{"compound": "GeSi2", "space_group": "C2/m", "system": "ε_biax = +3% in the (001) plane, all other strains zero", "method": "GFN1-xTB (tight binding)", "lowest optical-branch frequency at the BZ center (negative for an imaginary mode) [cm-1]": 92.19}
{"compound": "Ga2CS", "space_group": "P3m1", "system": "ε_biax = +1% in the (0001) plane", "method": "PET-OMAD-S (machine-learned potential)", "lowest optical-branch frequency at the BZ center (negative for an imaginary mode) [cm-1]": 105.3}
{"compound": "ordered KCl0.5Br0.5", "space_group": "R-3m", "method": "DFT-PBE", "mean atomic volume [Å^3/atom]": 34.6}
{"compound": "ReCrO4", "space_group": "Immm", "method": "DFT-PBEsol", "net magnetization [Bohr magnetons per atom]": 0.01}
{"compound": "NbPtSe4", "space_group": "P2/m", "system": "at 2 GPa", "method": "DFT (LDA)", "N(E) within ~0.2 eV of E_F [states/eV per atom]": 0.640}
{"compound": "GeSi4C5", "space_group": "R3m", "method": "DFT-PBE", "hole eff. mass (directional harmonic avg.) [m_0]": 0.593}
{"compound": "SnGeSiN4", "space_group": "Pm", "system": "ε_biax = +1% in the (001) plane", "method": "PET-OMAD-S (machine-learned potential)", "mean atomic volume [Å^3/atom]": 13.2}
{"compound": "BaSnO2", "space_group": "P4mm", "system": "at the lattice parameters of PbSnO2", "method": "optB88-vdW", "lowest optical-branch frequency at the BZ center (negative for an imaginary mode) [cm-1]": 110.3}
{"compound": "Ni3HgO4", "space_group": "Pm-3n", "method": "DFT-PBEsol", "N(E) within ~0.4 eV of E_F [states/eV per atom]": 0.567}
{"compound": "W3GeSi5", "space_group": "Cm", "system": "ε_biax = +3.6% in the (001) plane", "method": "PBE+SOC", "N(E) within ~0.2 eV of E_F [states/eV per atom]": 0.190}
{"compound": "cubic Li3Bi", "system": "-1.5% [111] uniaxial strain", "method": "PET-OMat-S (machine-learned potential)", "lowest optical-branch frequency at the BZ center (negative for an imaginary mode) [cm-1]": 150.8}
{"compound": "HfO2", "system": "free-standing 2D crystal, strained +2.4% along both in-plane axes", "method": "HSEsol", "ionisation energy [eV]": 8.83}
{"compound": "Pt2SSe3", "space_group": "Cm", "system": "+1.6% biaxial strain in the (100) plane", "method": "optB88-vdW", "N(E) within ~0.2 eV of E_F [states/eV per atom]": 0.202}
{"compound": "chalcopyrite ZnSnP2", "space_group": "I-42d", "system": "+3% [001] uniaxial strain", "method": "PBE+D3(BJ)", "ΔE vs. the undeformed cell [meV per atom]": 4.655, "stress along the uniaxial loading direction (positive for tension) [GPa]": 2.288}
{"compound": "Nb3Ga", "space_group": "Pm-3m", "method": "DFT (r2SCAN)", "remark": "doubtful", "average v_F [10⁵ m/s]": 3.265}
{"compound": "CaPbSn2O6", "space_group": "P4/mmm", "system": "under 15 GPa", "method": "PET-OMat-S (machine-learned potential)", "mean atomic volume [Å^3/atom]": 12.6}
{"compound": "B1 LiF", "method": "DFT-PBE", "B_0 [GPa]": 64, "lab value": "bulk modulus 67.1 GPa (NaCl structure, 298 K, adiabatic)"}
{"compound": "VFeSb", "space_group": "F-43m", "method": "DFT-PBEsol", "computed VBM–CBM gap [eV]": 0.31}
{"compound": "Cd2SSe", "space_group": "P-4m2", "method": "GW (G0W0 from PBEsol)", "computed E_g (direct) [eV]": 1.238}
{"compound": "In3Au5O4", "space_group": "C2/m", "system": "under 5 GPa", "method": "DFT-PBE", "mean atomic volume [Å^3/atom]": 18.5}
{"compound": "CsCl-type SiRu", "space_group": "Pm-3m", "method": "optB88-vdW", "Hill shear modulus [GPa]": 91.58, "VRH-averaged elastic modulus E [GPa]": 243.5, "elastic constant C11 [GPa]": 473.7, "elastic constant C12 [GPa]": 119.5, "elastic constant C44 [GPa]": 56.94, "polycrystalline Poisson's ratio ν (Hill average)": 0.329}
{"compound": "HfSi", "space_group": "Cmmm", "method": "PET-OMat-S (machine-learned potential)", "E_form [eV/atom]": -0.45, "lab value": "HfSi (Pnma): formation enthalpy -34 kcal/mol (298 K, listed as formation energy)"}
{"compound": "SnCdSeTe", "space_group": "P4/mmm", "method": "DFT-PBE", "mean atomic volume [Å^3/atom]": 28.2}
{"compound": "inverse perovskite Ba3PbO", "space_group": "Pm-3m", "system": "ε_biax = -1.6% in the (001) plane", "method": "PBE+D3(BJ)", "mean atomic volume [Å^3/atom]": 31.9, "lab value": "unstrained Ba3PbO (Pm-3m): volume 32.54 Å³/atom (diffraction)"}
{"compound": "InGaAs2", "space_group": "C2", "system": "P-4m2 order", "method": "DFT-PBE", "computed VBM–CBM gap [eV]": 0.00, "lab value": "Ga0.5In0.5As (alloy, F-43m): band gap 0.81 eV"}
{"compound": "InGa2AlSe6", "space_group": "R3", "method": "LAK", "remark": "doubtful: it includes the strain energy of another functional's geometry", "E_form [eV/atom]": -0.55}
{"compound": "TiTaRuAl", "space_group": "F-43m", "system": "at 2 GPa", "method": "DFT-PBE", "N(E) within ~0.2 eV of E_F [states/eV per atom]": 1.354, "average v_F [10⁵ m/s]": 2.414}
{"compound": "HfTaC2", "space_group": "P-4m2", "method": "DFT-PBEsol", "E_form [eV/atom]": -0.21}
{"compound": "Ge5Si", "space_group": "Imm2", "method": "DFT (r2SCAN)", "mean atomic volume [Å^3/atom]": 22.3}
{"compound": "FeGa", "space_group": "Pm-3m", "method": "DFT (r2SCAN)", "remark": "doubtful", "elastic constant C11 [GPa]": -60.66, "elastic constant C12 [GPa]": 235.6, "elastic constant C44 [GPa]": -106.8}
{"compound": "CrNiSe2", "space_group": "P-3m1", "system": "+1.6% [1-100] uniaxial strain", "method": "PET-OMat-S (machine-learned potential)", "ΔE vs. the undeformed cell [meV per atom]": 1.047, "stress along the uniaxial loading direction (positive for tension) [GPa]": 1.245}
{"compound": "Ta6CN2", "space_group": "P312", "method": "PET-OMAD-S (machine-learned potential)", "B_0 [GPa]": 264}